First-principles data

| formula | space group | theory | remark | result | measured |
|---|---|---|---|---|---|
| RuO$_2$ | Pa$\bar{3}$, #205 | PBE | - | calculated electronic band gap 0.00 eV | RuO2 (phase not stated): band gap = 0 eV (metallic, no gap) |
| InCl$_3$ | C2/m, #12 | B3LYP | it relaxed far from the starting structure | calculated electronic band gap 5.24 eV | - |
| wulfenite (PbMoO4) | I41/a | BLYP | - | rigidity modulus μ of the isotropic aggregate 20.1 GPa; E$_{iso}$ 54.4 GPa; isotropic Poisson ratio ν 0.349; elastic stiffness constant C$_{11}$ 89.3 GPa; elastic stiffness constant C$_{12}$ 53.9 GPa; elastic stiffness constant C$_{13}$ 45.0 GPa | shear modulus = 25.05 GPa (298 K, Hill average from single-crystal elastic constants, ultrasonic pulse), Young's modulus = 66 GPa, Poisson's ratio = 0.348 (298 K, Hill average from single-crystal elastic constants, ultrasonic pulse), C11 = 108 GPa (experiment of Gabrielyan 1975), C12 = 63.2 GPa (single crystal, 293 K), C13 = 50.7 GPa (experiment of Gabrielyan 1975) |
| chalcopyrite SnZnAs$_2$ | - | HSE06 | - | elastic stiffness constant C$_{33}$ 94.7 GPa; elastic stiffness constant C$_{44}$ 46.4 GPa; elastic stiffness constant C$_{66}$ 46.1 GPa | - |